First-principles data

At the r²SCAN level, Hf₅TiC₆ [P4/mmm, tetragonal] shows a lattice parameter a of 3.254 Å and a unit-cell edge length c of 13.76 Å.

According to r²SCAN, MgZr3N [Pmmm] has a lattice parameter a of 3.329 Å, a unit-cell parameter b of 4.427 Å and a unit-cell edge length c of 6.490 Å.

According to r²SCAN, Lu incorporated on the Sc sublattice (Lu_{Sc}) in AlB2-type ScB₂ (substitution level 1/18) has a lattice parameter a of 3.148 Å, a unit-cell edge length c of 3.536 Å, an average distance from the impurity site to the 12 nearest atoms of 2.554 Å and a volume change per atom of 0.606 %.

According to r²SCAN, Hf substituting for Ta in Ta2Nb2CrC5 [R-3m] (1 in 8) has a lattice parameter a of 3.157 Å, a unit-cell edge length c of 37.76 Å, an average distance from the impurity site to the 6 nearest atoms of 2.253 Å and a volume change per atom of 0.587 %.

At the r²SCAN level, CaAu2AgZn2 [P-3m1] shows a lattice parameter a of 4.464 Å, a unit-cell edge length c of 6.649 Å, a density of 9.733 g/cm^3, an average nearest-neighbor distance ⟨dNN⟩ of 2.731 Å and a shortest interatomic contact of 2.588 Å.

At the r²SCAN level, Br incorporated on the S sublattice (Br_{S}) in Ag₂HgSiSSe₃ [Cm, monoclinic] (substitution level 1/4) shows a lattice parameter a of 8.533 Å, a unit-cell parameter b of 8.386 Å, a unit-cell edge length c of 7.164 Å, an average distance from the dopant atom to the nearest neighboring atom of 2.305 Å and a volume change per atom of 3.724 %.

According to GGA-PBEsol, Ir5Rh [Amm2] has a lattice parameter a of 4.398 Å, a unit-cell parameter b of 2.712 Å, a unit-cell edge length c of 14.10 Å, a density of 21.01 g/cm^3, an average nearest-neighbor distance ⟨dNN⟩ of 2.695 Å and a shortest interatomic contact of 2.690 Å.

At the GGA-PBEsol level, InAlGaNAs2 [P1] shows a lattice parameter a of 3.790 Å, a unit-cell parameter b of 5.351 Å, a unit-cell edge length c of 6.628 Å, a density of 5.285 g/cm^3, an average nearest-neighbor distance ⟨dNN⟩ of 2.155 Å and a mean nearest-neighbor distance dNN(Al) of 1.873 Å.

At the GGA-PBEsol level, PtIrCu₂Al₆ [Cm, monoclinic] shows a lattice parameter a of 7.173 Å, a unit-cell parameter b of 4.142 Å, a unit-cell edge length c of 10.19 Å, a density of 7.420 g/cm^3, an average nearest-neighbor distance ⟨dNN⟩ of 2.487 Å and a mean separation ⟨d⟩ between iridium and its 11 closest neighbors of 2.654 Å.

According to r²SCAN, Nb2Ru2Al [C2/m] (remark: doubtful: a label or description may not fit the structure that was computed) has a lattice parameter a of 8.234 Å.

Experimentally, TiO2 (I4/m) has a = 10.161, c = 2.97 Å (hollandite TiO2(H)). At the r²SCAN level, TiO₂ [I4/m, tetragonal] shows a lattice parameter a of 8.698 Å and a unit-cell edge length c of 3.762 Å.

At the r²SCAN level, SrPdPt₂O₆ [Cmmm, orthorhombic] shows a lattice parameter a of 7.347 Å, a unit-cell parameter b of 10.41 Å and a unit-cell edge length c of 3.218 Å.

According to r²SCAN, Al substituting for In (site 1 of 2) in HgIn2Se2Te2 [C2] (1 in 10) has a lattice parameter a of 8.594 Å, a unit-cell parameter b of 11.97 Å, a unit-cell edge length c of 6.156 Å, an average distance from the impurity site to the 4 nearest atoms of 2.530 Å and a volume change per atom of -1.162 %.

At the r2SCAN+D3(BJ) level, As incorporated on the S sublattice (As_{S}) (site 2 of 3) in HfSn₂S₃Se₃ [P3m1, trigonal] (substitution level 1/12) shows a lattice parameter a of 3.722 Å, a unit-cell edge length c of 18.36 Å, an average distance from the impurity site to the 3 nearest atoms of 2.700 Å and a volume change per atom of 0.602 %.

According to r²SCAN, Cd incorporated on the Pd sublattice (Cd_{Pd}) (site 2 of 3) in Mg₂Pd₃Sn₂ [R3m, rhombohedral] (substitution level 1/12) has a lattice parameter a of 4.557 Å, a unit-cell edge length c of 22.00 Å, an average distance from the impurity site to the 11 nearest atoms of 2.973 Å and a volume change per atom of 2.389 %.

At the r²SCAN level, MoAs [P6̄m2, hexagonal] shows a lattice parameter a of 3.349 Å, a unit-cell edge length c of 3.324 Å, a density of 8.788 g/cm^3, an average nearest-neighbor distance ⟨dNN⟩ of 2.550 Å and a shortest interatomic contact of 2.550 Å.

At the GGA-PBEsol level, Na incorporated on the Ag sublattice (Na_{Ag}) in φ-AgIn₂ [I4/mcm, tetragonal] (12.5% Na substitution) shows a lattice parameter a of 6.884 Å, a unit-cell edge length c of 5.617 Å, an average distance from the impurity site to the 10 nearest atoms of 2.990 Å and a volume change per atom of 1.959 %.

According to r²SCAN, Al incorporated on the Si sublattice (Al_{Si}) (site 4 of 5) in Ti₃Si₅C₈ [Pm, monoclinic] (substitution level 1/10) has a lattice parameter a of 5.553 Å, a unit-cell parameter b of 3.185 Å, a unit-cell edge length c of 10.37 Å, an average distance from the impurity site to the 4 nearest atoms of 2.021 Å and a volume change per atom of 0.992 %.

At the r²SCAN level, I substituting for Se in Cu2CdSiS2Se2 [Fmm2] (1 in 8) shows a lattice parameter a of 8.084 Å, a unit-cell parameter b of 7.966 Å, a unit-cell edge length c of 10.54 Å, an average distance from the impurity site to the 4 nearest atoms of 2.854 Å and a volume change per atom of 2.563 %.

According to r²SCAN, As incorporated on the P sublattice (As_{P}) in La₃Rh₉P₂ [P3̄m1, trigonal] (substitution level 1/4) has a lattice parameter a of 6.179 Å, a unit-cell edge length c of 7.452 Å, an average distance from the impurity site to the 6 nearest atoms of 2.381 Å and a volume change per atom of 1.323 %.

When H2PbAlO2F3 (P-1) is measured, a = 6.27, b = 6.821, c = 5.057 Å (X-ray diffraction, on the paper's own axes). According to HSE, artroeite (H₂PbAlO₂F₃) has a lattice parameter a of 5.045 Å, a unit-cell parameter b of 6.404 Å and a unit-cell edge length c of 6.852 Å.

At the HSE level, Au substituting for Ge in β-Ge3N4 [P63/m] (1 in 18) shows a lattice parameter a of 7.956 Å, a unit-cell edge length c of 3.093 Å and a volume change per atom of 0.234 %.

According to r²SCAN, Pd incorporated on the Ni sublattice (Pd_{Ni}) (next to 3 Al, 1 Cu, 3 Ni and 4 Ti) in Ti₂Ni₃CuAl₂ [P3m1, trigonal] (substitution level 1/12) has a lattice parameter a of 4.036 Å, a unit-cell edge length c of 7.621 Å, an average distance from the impurity site to the 11 nearest atoms of 2.615 Å and a volume change per atom of 1.385 %.

According to GGA-PBEsol, SnGe₂SSe₂ [P1, triclinic] has a lattice parameter a of 3.959 Å, a unit-cell parameter b of 8.078 Å and a unit-cell edge length c of 8.905 Å.